DFT results

Q: What does DFT-PBEsol give for orthorhombic Ba2SrZr3O9 (space group No. 65) (pressurized to 5 GPa)?
A: The volume is 14.1 Å³ per atom.

Q: What does DFT-PBE give for rhombohedral Si7C3Ge4 (space group No. 160) ((0001) plane strained biaxially by -1%)?
A: The volume is 16.2 Å³ per atom.

Q: What does GFN1-xTB (tight binding) give for trigonal ordered Sn0.125Si0.375Ge0.5 (space group No. 156) ((0001) plane strained biaxially by +3.6%)?
A: The volume is 25.6 Å³ per atom.

Experiment gives CuZn (Pm-3m) a volume of 12.77 Å³/atom (diffraction).
Task: estimate the DFT-PBE result for β-brass (CuZn) (space group No. 221).
Answer: volume 13.1 Å³ per atom

Q: What does PET-OMat-S (machine-learned potential) give for tetragonal ordered Hf0.5Ti0.5SiO4 (space group No. 119) ((001) plane strained biaxially by -1.2%)?
A: The volume is 10.3 Å³ per atom.

Experiment gives unstrained BN (P63/mmc) a volume of 9.04 Å³/atom (diffraction).
Task: estimate the DFT (LDA) result for h-boron nitride ((0001) plane strained biaxially by +1.2%).
Answer: volume 9.0 Å³ per atom

Q: What does DFT-r2SCAN give for orthorhombic InCuAu2Sn2 (space group No. 71) (remark: doubtful: it relaxed to a cell whose proportions differ from the given one's by over 8%)?
A: The volume is 20.5 Å³ per atom.

Q: What does DFT-PBEsol give for monoclinic LiScN2I2 (space group No. 14)?
A: The volume is 27.0 Å³ per atom.

Q: What does PET-OMat-S+D3(BJ) (machine-learned potential) give for trigonal YScAlN3 (space group No. 156) (-0.8% uniaxial strain parallel to [1-100])?
A: The volume is 11.2 Å³ per atom.

Task: estimate the PET-OMat-S (machine-learned potential) result for tetragonal SrAu2As2 (space group No. 129).
Answer: volume 22.8 Å³ per atom

Task: estimate the DFT-r2SCAN result for Sr3GeSe (space group P3m1).
Answer: volume 34.9 Å³ per atom

Q: What does LAK give for tetragonal ordered PbZr0.5Ti0.5O3 (space group No. 99)?
A: The volume is 14.2 Å³ per atom.

Q: What does PET-OMat-S (machine-learned potential) give for monoclinic Fe3CoB4 (space group No. 6) (-2% uniaxial strain parallel to [001])?
A: The volume is 7.8 Å³ per atom.

When unstrained LiAuI4 (P21/c) is measured, the volume is 33.09 Å³/atom (diffraction).
Q: What does PBE+D3(BJ) give for monoclinic LiAuI4 (space group No. 14) ((001) plane strained biaxially by +0.5%)?
A: The volume is 32.1 Å³ per atom.

Q: What does DFT-PBE give for TlIn3SbBi3 (space group Amm2) (+1.5% biaxial strain in the (001) plane)?
A: The volume is 31.2 Å³ per atom.

Task: estimate the DFT (LDA) result for hexagonal FeNiGe ((11-20) plane strained biaxially by +2.4%) (remark: doubtful).
Answer: volume 11.5 Å³ per atom